| crystal | space group | system | method | result | measured |
|---|---|---|---|---|---|
| hcp cobalt metal | - | -2% biaxial strain in the (0001) plane | MEAM (force field) | volume 10.8 Å³ per atom | unstrained Co (P63/mmc): volume 11.07 Å³/atom (diffraction) |
| trigonal SrAl₂Si₂ | P-3m1 | at 1 GPa | r²SCAN | volume 22.3 Å³ per atom | - |
| rhombohedral InGaO₃ | R32 | -0.5% biaxial strain in the (11-20) plane | GGA-PBE | volume 11.6 Å³ per atom | unstrained InGaO3 (P63/mmc): volume 11.42 Å³/atom (diffraction) |
| tetragonal BaSrHf₂O₆ | P4/mmm | - | GGA-PBE | lattice constant a 4.170 Å; lattice constant c 8.339 Å; density 7.764 g/cm³; mean distance to the nearest neighbour 2.248 Å | - |